Computed values

compound; symmetry; case; theory; remark; result; lab value
NbO5V; Cm, #8; -; r²SCAN; -; "a-axis length 12.31 Å; b 3.705 Å; unit-cell parameter c 4.012 Å; density ρ 4.063 g/cm^3; avg. NN distance rNN 1.767 Å; conventional-cell β 90.79 °"; -
Fe; Fm-3m; -; GGA-PBEsol; doubtful; cell volume per atom 9.9 Å³ per atom; volume 11.58 Å³/atom (diffraction)
VMn; Pm-3m; (110) surface, 15.9 Å film; GGA-PBE; doubtful; work function φ 4.45 eV; -
GaNi2Sb; Pmn2_1, #31; -; DFT-LDA; -; DOS near EF (about ±0.2 eV) 0.320 states/eV per atom; -
HfSSe; P3m1; sheet, 2 layers; PBE0@PBE; -; E_vac − E_VBM 6.51 eV; -
fluorite-type plumbous fluoride; -; point defect Na_Pb, 1-in-8 replacement; MACE-MPA-0 (machine-learned potential); -; ΔE_sub 0.11 eV; -
BiSb3Te6; -; neutral point defect V_Te (site 1 of 6) in a sheet, pure-element reservoirs, 20-atom supercell; GGA-PBE; doubtful: it includes the strain energy of another functional's geometry; formation energy 1.19 eV; -
Ge2Si2TaTi(100) surface; C2, #5; 4.2 Å thin film; r²SCAN; -; DOS near EF (about ±0.2 eV) 0.434 states/eV per atom; -
rutile iridium(IV) oxide; -; point defect F_O, 1-in-16 replacement; r2SCAN+D3(BJ)-ATM; -; DOS near EF (about ±0.4 eV) 0.451 states/eV per atom; -
α-quartz GeO2; P3121; (0001) surface, 9.5 Å film; rigid-ion Morse (force field); -; surface energy σ 1.22 J m-2; -
zinc-blende copper monoiodide; -; -; r2SCAN+D3(BJ); doubtful: it includes the strain energy of another functional's geometry; formation enthalpy -0.35 eV atom⁻¹; formation enthalpy -67.78 kJ/mol (298 K)
AlCuI4; C2/m, #12; two-dimensional structure, 2 layers thick; GGA-PBE; -; calculated band gap 0.39 eV; -
skippenite (Bi2Se2Te); R-3m; sheet, 1 layer; PBE+D3(BJ); -; E_vac − E_VBM 5.90 eV; -
Ta4NbN5; P-6m2; Mo substituting for Nb, 1 in 4; GGA-PBEsol; -; DOS near EF (about ±0.4 eV) 0.073 states/eV per atom; -
marcasite iron ditelluride(001) surface; -; 7.8 Å thin film; GGA-PBE; doubtful; work function φ 4.75 eV; -
oP10-iron tetraboride(010) surface; -; 10.5 Å thin film; WC; doubtful: it includes the strain energy of another functional's geometry; surface energy σ 3.80 J m-2; -
ordered PdGe0.5Si0.5(010) surface; P2_1/m, #11; 5.2 Å thin film; GGA-PBEsol; -; work function φ 4.58 eV; -
carborundum; Iba2, #45; -; r²SCAN; -; "density ρ 3.309 g/cm^3; avg. NN distance rNN 1.758 Å; a-axis length 5.402 Å; b 5.520 Å; unit-cell parameter c 5.398 Å; average bond length from Si to its 4 closest atoms 2.027 Å"; SiC (phase not stated): density 3.22 g/cm³ (298 K)
AgAu2Pt3; Amm2, #38; neutral point defect B_i, periodic cell with 36 atoms; GGA-PBEsol; -; DOS near EF (about ±0.4 eV) 0.471 states/eV per atom; -
K2PtCl6-type rubidium hexachlorotellurate(IV); -; (111) slab, 12.2 Å thin film; GGA-PBE; -; calculated band gap 2.70 eV; bulk Rb2TeCl6 (Fm-3m): optical gap 2.38 eV (300 K, diffuse reflectance)
Ge2Ni2Sr(100) surface; I4/mmm, #139; 8.4 Å thin film; GGA-PBEsol; -; work function φ 3.97 eV; -
Si4TaW; Cmmm, #65; substitutional vanadium on the tantalum site, 1-in-6 replacement; GGA-PBEsol; -; ΔE_sub -0.05 eV; -
Al2Ru(110) surface; Fm-3m, #225; 12.2 Å thin film; GGA-PBE; -; work function φ 4.40 eV; -
orthorhombic zinc germanium dinitride(100) surface; -; 13.8 Å thin film; GGA-PBE; -; E_vac − E_VBM 5.45 eV; -